[r²SCAN] Li6Nb2O7 [No. 2], (001) slab: surface energy = 0.6 J/m²
[r2SCAN+rVV10] NaSbBr4 [No. 13]: calculated band gap = 2.7 eV
[r²SCAN] Mg32Rh31PbSi32 [No. 8]: energy of formation = -0.7 eV per atom
[r²SCAN] La3Ac [No. 139]: shear modulus = 8 GPa, Young's modulus = 23 GPa
[r²SCAN] SrNiSn3 [No. 107]: density = 6.80 g/cm³, energy above competing phases = 7 meV/atom, cohesive energy = 3.68 eV/atom, states at Fermi level = 0.34 per eV per atom
[HSE] Ag3AsS4 [No. 31]: complexity factor of the holes in HSE06 = 2.8, hole mass in HSE06, in the lightest direction = 0.82 mₑ, hole mass in HSE06, in the heaviest direction = 4.29 mₑ, least vertical distance from the holes' band to the next, near its edge, in HSE06 = 0.00 eV, assured complexity factor of the holes in HSE06 = 2.8, assured density-of-states mass of the holes in HSE06 = 3.20 mₑ
[r²SCAN] MnFeB3 [No. 63], (010) slab (remark: on (010), next to B and Fe): barrier to splitting gaseous N2 in r2SCAN = 2.36 eV, energy of N2's fragments side by side in r2SCAN = 0.42 eV
[r²SCAN] Ba5Zn5In [No. 187], (11-20) slab: work function = 2.8 eV
[HSE] CrVO4-type InPO4 [Cmcm]: calculated least direct gap = 4.83 eV
[r²SCAN] orthorhombic ZnGeN2 [No. 33], (110) slab: surface energy = 1.8 J/m²
[B3LYP] rutile-type SiO2: calculated least direct gap = 7.80 eV, density = 4.21 g/cm³ [experimental value: optical gap = 8.75 eV (single crystal, 290 K, optical absorption threshold), density = 4.28 g/cm³ (stishovite, 298 K, crystallographic)]
[r2SCAN+rVV10] InSiTe3 [R-3], (0001) surface: semilocal ionisation energy = 5.32 eV, semilocal electron affinity = 4.46 eV
[r²SCAN] ZrCuSiP [P4/nmm], (103) surface: work function = 4.2 eV
[r²SCAN] Zr4Ta2C5 [C2/m]: net moment = 0.0 μB per atom
[RPBE] ordered Ta0.5Nb0.5C [No. 166], (10-14) slab (remark: on (10−14), N next to Ta, H to C and Ta): barrier to splitting gaseous NH3 in RPBE = 0.71 eV, barrier to splitting adsorbed NH3 in RPBE = 1.19 eV, transition-state energy for splitting NH3 in RPBE = 0.705 eV
[r2SCAN+rVV10] Zr4BN2 [No. 12]: energy of formation = -1.4 eV per atom
[r²SCAN] CaCu3Ru4O12 [Im-3]: volume = 10 Å³ per atom [experimental value: volume = 10.25 Å³/atom (diffraction)]
[r²SCAN] BaPtSi3 [No. 107]: calculated band gap = 0.0 eV [experimental value: band gap = 0 eV (BaNiSn3 type, a metal, no gap)]
[r²SCAN] Nb5Si3 [No. 193]: net moment = 0.0 μB per atom
[r²SCAN] Cr2P5O16 [P2/c]: elongation of the equilibrium shape = 1.04, flatness of the equilibrium shape = 1.2, share of the equilibrium shape on its main form of face = 32 %, mean surface energy of the equilibrium shape = 0.849 J/m², formation energy of a 5 nm particle = -2.217 eV per atom
[r²SCAN] YMgCo2Ni2 [No. 44], (211) slab: surface energy = 1.7 J/m²
[r²SCAN] Ta13W3 [No. 38]: bulk modulus = 218 GPa
[optB86b-vdW] Ge7CF32 [No. 217]: energy of formation = -2.3 eV per atom
[r²SCAN] YNi4Sb2 [P42/mnm]: density = 8.36 g/cm³, cohesive energy = 4.39 eV/atom, states at Fermi level = 0.655 per eV per atom